Simulation summary

When Ta5Si3 (I4/mcm) is measured, a = 6.516 Å (T2, tetragonal). At the HSE06+D3 level, α-Ta5Si3 (I4/mcm) shows a lattice constant a of 6.430 Å and a lattice constant c of 11.727 Å.
Experiment gives BN (F-43m) a bulk modulus of 369 GPa (cubic). At the BLYP level, BN (F-43m) shows a bulk modulus of 355 GPa.
In experiments on CoO (Fm-3m), the refractive index is 2.3 (at 589 nm). At the PBEsol+U level, rocksalt CoO (Fm-3m) (remark: of the electrons alone, at long wavelengths, on the crystal relaxed again in that, with a U of 3.32 eV on Co) shows a refractive index of 2.56 and a birefringence of 0.000.
Experimentally, Sn2Ta2O7 (Fd-3m) has a volume of 13.04 Å³/atom (diffraction). According to optB86b-vdW, pyrochlore Sn2Ta2O7 has a volume of 14 Å³/atom.
As measured, Fe2MnSi (Fm-3m) has a saturation moment per atom of 0.4625 μB (2 K, spontaneous magnetization). According to B3LYP, Fe2MnSi (Fm-3m) has a magnetic moment of 0.1 μB/atom.
When BiB3O6 (C2) is measured, a = 7.12, b = 4.995, c = 6.508 Å (four-circle X-ray diffraction, on the paper's own axes). At the B3LYP level, alpha-BiB3O6 (C2) (remark: it relaxed far from the starting structure) shows a lattice constant a of 6.881 Å, a lattice constant b of 5.560 Å, a lattice constant c of 6.683 Å and a cell angle β of 105.10 degrees.
When PbSe (Fm-3m) is measured, the band gap is 0.26 eV (rocksalt, direct). At the HSE06+D3 level, rocksalt PbSe (Fm-3m) shows a computed band gap of 0.6 eV.
According to RPBE, orthorhombic SmCrO3 (Pnma) (remark: 4f moments left out) has a spin moment of Cr of 2.31 μB.
At the hybrid DFT (HSE06) level, pyrochlore La2Hf2O7 (remark: the highest polar mode's) shows a TO phonon at Γ of 499 cm⁻¹.
Experiment gives LiF (Fm-3m) a C44 of 62.8 GPa (NaCl type, single crystal). At the HSE06+D3 level, LiF shows an elastic constant C33 of 153 GPa, an elastic constant C44 of 71.1 GPa and an elastic constant C66 of 71.1 GPa.
At the AM05 level, tetragonal BaCuSF (P4/nmm) shows a volume of 18 Å³/atom.
Experiment gives CaTa4O11 (P6322) a band gap of 4.4 eV (powder). According to an optimally tuned hybrid with spin-orbit coupling, calciotantite (CaTa4O11) (using the r²SCAN-relaxed structure) has a computed band gap of 5.5 eV.
Experimentally, InPS4 (I-4) has a volume of 23.87 Å³/atom (diffraction). At the HSE06+D3 level, tetragonal InPS4 (I-4) shows a volume of 23 Å³/atom.
In experiments on CuF2 (P21/c), the volume is 11.45 Å³/atom (diffraction). At the PBE0 level, monoclinic CuF2 shows a volume of 12 Å³/atom.
Experimentally, Na2SiO3 (Cmc21) has a volume of 12.58 Å³/atom (diffraction). According to optB86b-vdW, orthorhombic Na2SiO3 (Cmc2_1) has a volume of 13 Å³/atom.
At the MS2 level, B2 TmZn shows a formation energy of -0.3 eV/atom.